Computed values

DFT-HSE06 gives YFeIrSi<sub>2</sub> [I-4m2] (-1% biaxial strain in the (001) plane) a calculated band gap of 0.00 eV.

DFT-PBEsol predicts that InCu<sub>2</sub>Sb [P4/mmm] has a density of states within about 0.2 eV of the Fermi level of 0.444 states/eV per atom and a mean Fermi velocity of 9.646 10⁵ m/s.

DFT-PBEsol predicts that CoWAs<sub>2</sub> [P6<sub>3</sub>/mmc] has a bulk modulus of 202 GPa.

DFT-HSE06 gives VHf<sub>3</sub>S<sub>4</sub>Te<sub>4</sub> [P3m1] (+2.4% shear strain between [11-20] and [0001]) a calculated band gap of 0.00 eV.

AM05 gives RbNa2Au3BiAs [R3m] (remark: doubtful) a mean electron mass of 0.16 electron masses.

DFT-PBEsol predicts that ordered In<sub>0.6</sub>Al<sub>0.4</sub>P<sub>0.2</sub>Sb<sub>0.8</sub> [C2] (-3% biaxial strain in the (001) plane) has a volume of 28.9 Å³ per atom.

MS2 gives ZrSeTe [C2/m] (remark: doubtful: it includes the strain energy of another functional's geometry) an energy relative to the P1 structure of -2.20 meV/atom.

When LaGaO3 (Pnma) is measured, the volume is 11.74 Å³/atom (diffraction). PET-OMat-S (machine-learned potential) gives LaGaO3 [Imma] a volume of 12.2 Å³ per atom.

DFT-HSE06 predicts that RbInBiH [P3m1] (on the lattice of RbGaBiH) has a calculated smallest direct gap of 0.868 eV.

DFT-r2SCAN gives Ti<sub>3</sub>FeS<sub>6</sub> [R-3] a density of states within about 0.2 eV of the Fermi level of 0.497 states/eV per atom.

MACE-MPA-0+D3(BJ) (machine-learned potential) predicts that Sc<sub>2</sub>SeO<sub>5</sub> [Aem2] has a volume of 12.6 Å³ per atom.

DFT-r2SCAN gives Hg<sub>3</sub>STe<sub>2</sub> [Imm2] a bulk modulus of 44 GPa.